Calculated properties

rhombohedral ordered Mg0.5Zn0.5Sn0.5Si0.5O3 in R3 / MACE-MPA-0 (machine-learned potential) (remark: without LO-TO splitting) / highest zone-center phonon: 660 cm⁻¹
tetragonal NbCo2Pt in P4/mmm / GGA-PBEsol (remark: without LO-TO splitting) / highest zone-center phonon: 246 cm⁻¹
BaFe2HfO6 in R3 / PET-OMat-S+D3(BJ) (machine-learned potential) (remark: without LO-TO splitting) / highest zone-center phonon: 659 cm⁻¹
cubic ordered Al0.25In0.75As in P-43m / PET-OMat-S (machine-learned potential) (remark: without LO-TO splitting) / highest zone-center phonon: 311 cm⁻¹
hexagonal PtPdSi in P-62m, -1.5% biaxial (0001) strain at constant perpendicular cell length / GGA-PBE (remark: without LO-TO splitting) / highest zone-center phonon: 397 cm⁻¹
WC-type molybdenum phosphide, 2.5 GPa / PET-MAD-S 1.6 (machine-learned potential) (remark: without LO-TO splitting) / highest zone-center phonon: 375 cm⁻¹; vs measured: MoP (P-6m2) at ambient pressure: highest zone-centre phonon = 409 cm⁻¹ (single crystal, Raman at room temperature)
trigonal CuMnSe2 in P3m1 / PET-OMat-S (machine-learned potential) (remark: without LO-TO splitting) / highest zone-center phonon: 247 cm⁻¹
tetragonal RuPd in P4/mmm / GGA-PBEsol (remark: without LO-TO splitting) / highest zone-center phonon: 216 cm⁻¹
AlBN2 in P3m1, -4.5% biaxial strain in the (0001) plane, other dimensions held / GGA-PBEsol (remark: without LO-TO splitting) / highest zone-center phonon: 1074 cm⁻¹
rhombohedral ordered Ge0.1Si0.9 in R3m / GGA-PBE (remark: without LO-TO splitting) / highest zone-center phonon: 496 cm⁻¹
cubic Ge3N4 (germanium nitride) in I-43d / GGA-PBE (remark: without LO-TO splitting) / highest zone-center phonon: 808 cm⁻¹; vs measured: Ge3N4 (Fd-3m): highest zone-centre phonon = 856 cm⁻¹ (powder, Raman spectroscopy)
trigonal In3P2Sb in P3m1 / PET-OMAD-S+D3(BJ) (machine-learned potential) (remark: without LO-TO splitting) / highest zone-center phonon: 325 cm⁻¹; vs measured: In3P2Sb (alloy, F-43m): highest zone-centre phonon = 295 cm⁻¹ (film, room-temperature Raman scattering)
hexagonal LuCl3 (lutetium chloride) in P63/m / GGA-PBEsol (remark: without LO-TO splitting) / highest zone-center phonon: 277 cm⁻¹
cubic ordered Mg0.25Hg0.25Zn0.5 in Fm-3m, keeping the MgAuZn2 lattice / GGA-PBEsol (remark: without LO-TO splitting) / highest zone-center phonon: 252 cm⁻¹
InCuO in Cmme / MACE-MPA-0 (machine-learned potential) (remark: without LO-TO splitting) / highest zone-center phonon: 612 cm⁻¹
orthorhombic MoAl in Cmmm / r2SCAN meta-GGA (remark: without LO-TO splitting) / highest zone-center phonon: 368 cm⁻¹